Calculated properties

With LDA, we obtain for Ba2ZrSnO6 (No. 123) (under 8 GPa) a cell volume per atom of 13.4 A^3/atom.

With PBE, we obtain for Ag2PbO2 (No. 15) (-1% [100] uniaxial strain) a cell volume per atom of 18.6 A^3/atom. In the lab, unstrained Ag2PbO2 (C2/c) shows a volume of 17.34 Å³/atom (diffraction).

Calculations on BaSrSnTiO6 (No. 216) (under 5 GPa) with SevenNet-0 (machine-learned potential) yield a cell volume per atom of 13.1 A^3/atom.

Calculations on Co3ZnN (Pm-3m) with PET-OMat-S (machine-learned potential) yield a cell volume per atom of 10.5 A^3/atom.

Calculations on NiAs-type CrTe (No. 194) with SevenNet-l3i5 (machine-learned potential) yield a cell volume per atom of 23.3 A^3/atom. In the lab, it shows a volume of 21.31 Å³/atom (diffraction).

With MACE-MPA-0 (machine-learned potential), we obtain for AlInGa2O6 (No. 164) ((10-10) plane strained biaxially by +0.75%) a cell volume per atom of 11.1 A^3/atom.

Calculations on TiV2W3N6 (No. 44) (-3% [001] uniaxial strain) with MACE-MPA-0 (machine-learned potential) yield a cell volume per atom of 9.4 A^3/atom.

With r2SCAN, we obtain for LuRu2Si2 (No. 139) a cell volume per atom of 16.2 A^3/atom. When it is measured, the volume is 16.11 Å³/atom (diffraction).

Calculations on Hf2ZrSiO8 (No. 65) with PET-OMat-S (machine-learned potential) yield a cell volume per atom of 11.5 A^3/atom.

Calculations on Tb2MnCo11P7 (No. 6) with PBE yield a cell volume per atom of 12.1 A^3/atom.

With PBE, we obtain for Mg6LaPt (No. 38) (under 1.5 GPa) a cell volume per atom of 23.0 A^3/atom.

With MACE-MPA-0 (machine-learned potential), we obtain for NbMo (No. 65) (under 16 GPa) a cell volume per atom of 15.9 A^3/atom.

With LDA, we obtain for ZnTe (No. 186) ((0001) plane strained biaxially by +2%) a cell volume per atom of 28.7 A^3/atom. Measurements on unstrained ZnTe (F-43m) find a volume of 28.22 Å³/atom (diffraction).

With PBE, we obtain for rock-salt ZrN (Fm-3m) a cell volume per atom of 12.3 A^3/atom. In the lab, ZrN (Fm-3m) shows a volume of 11.99 Å³/atom (diffraction).

Calculations on Ta3NbS7Se (No. 156) with PBE+D3(BJ) yield a cell volume per atom of 18.7 A^3/atom.

With PBE, we obtain for wurtzite HgTe (P63mc) (remark: doubtful) a cell volume per atom of 36.9 A^3/atom. Measurements on HgTe (F-43m) find a volume of 33.50 Å³/atom (diffraction).

Calculations on InGa3N2AsP (No. 8) with MACE-MPA-0 (machine-learned potential) yield a cell volume per atom of 17.6 A^3/atom.

With CHGNet 0.3.0 (machine-learned potential), we obtain for W3O8 (Cmmm) (+0.75% biaxial strain in the (001) plane) a cell volume per atom of 12.3 A^3/atom.

With LDA, we obtain for Sr2NbSnO6 (No. 123) a cell volume per atom of 13.1 A^3/atom.

With LDA, we obtain for ordered InAs0.5P0.5 (No. 115) a cell volume per atom of 25.9 A^3/atom.

Calculations on YCl3 (P63/m) (-2.4% uniaxial strain along [0001]) with r2SCAN yield a cell volume per atom of 24.5 A^3/atom. As measured, unstrained YCl3 (C2/m) has a volume of 31.05 Å³/atom (diffraction).

With PBE+D3(BJ), we obtain for Sn3S5Se (No. 156) ((0001) plane strained biaxially by -1.5%) a cell volume per atom of 22.6 A^3/atom.

With r2SCAN, we obtain for SrCaAsI (No. 25) a cell volume per atom of 44.7 A^3/atom.

Calculations on TiCoAgAl (No. 99) with PBE yield a cell volume per atom of 14.6 A^3/atom.

Calculations on Cd3Br4Cl2 (P-1) with MACE-MPA-0+D3(BJ) (machine-learned potential) yield a cell volume per atom of 27.6 A^3/atom.

With PET-OMAD-S (machine-learned potential), we obtain for CuSbS2 (No. 160) a cell volume per atom of 21.3 A^3/atom. Experimentally, CuSbS2 (Pnma) has a volume of 20.69 Å³/atom (diffraction).

With MACE-MPA-0 (machine-learned potential), we obtain for Zn2PbSn (No. 6) ((001) plane strained biaxially by +2%) (remark: doubtful) a cell volume per atom of 23.4 A^3/atom.

Calculations on epsilon-FeSi (No. 198) (under 2 GPa) with LDA yield a cell volume per atom of 10.4 A^3/atom.

With MACE-MPA-0 (machine-learned potential), we obtain for CoAg (No. 59) a cell volume per atom of 14.7 A^3/atom.

Calculations on CdMgSn2O6 (No. 146) ((11-20) plane strained biaxially by +2.4%) with PBE+D3 yield a cell volume per atom of 12.8 A^3/atom.

Calculations on Eu2ZnSe3 (No. 139) with rev-vdW-DF2 yield a cell volume per atom of 26.0 A^3/atom.

With PBEsol, we obtain for YNbO4 (No. 65) (under 3 GPa) a cell volume per atom of 12.9 A^3/atom. Experiment gives YNbO4 (C2/c) at ambient pressure a volume of 12.22 Å³/atom (diffraction).